Computed values

Within HSE, dysprosium aluminate perovskite is found to have an atomic volume of 10.1 Å³ per atom.

Ba2Cd(BO3)2 [C2/m] was studied in r²SCANh, where its atomic volume equals 13.6 Å³ per atom.

GdPS [Pnma, No. 62] was studied in r²SCAN, where its atomic volume equals 20.2 Å³ per atom.

Within r²SCAN, zinc-blende indium(III) phosphide is found to have an atomic volume of 25.8 Å³ per atom. As measured, InP (F-43m) has a volume of 25.03 Å³/atom (diffraction).

Within r²SCAN, lithium iron nitride [P1, No. 1] is found to have an atomic volume of 9.2 Å³ per atom.

UOs2 [Fd-3m] was studied in GGA-PBE, where its atomic volume equals 17.8 Å³ per atom. Experiment gives it a volume of 17.68 Å³/atom (diffraction).

Within r²SCAN+rVV10, ThI₂Cl₂ [Imma] is found to have an atomic volume of 33.2 Å³ per atom.

Co$_3$Ni$_4$Cu [I4/mmm, No. 139] was studied in r²SCAN, where its atomic volume equals 10.8 Å³ per atom.